LDA predicts that Ir8Ag5Rh (#38) has a calculated band-gap energy of 0.00 eV. In experiments on bulk Y3Ni (Pnma), the band gap is 0 eV (metallic, no gap). PBEsol gives the (100) Y3Ni surface (#62) (10.2 Å film) a calculated band-gap energy of 0.00 eV. In the lab, bulk Cs2SnCl2I2 (I4/mmm) shows an optical gap of 2.62 eV (powder, diffuse reflectance). PBEsol gives the (100) surface of Cs2SnCl2I2 (I4/mmm) (13.8 Å film) a calculated band-gap energy of 1.67 eV. r²SCAN+D3(BJ) predicts that Hf2Pt3S7Se3 (#8) has a calculated band-gap energy of 0.78 eV.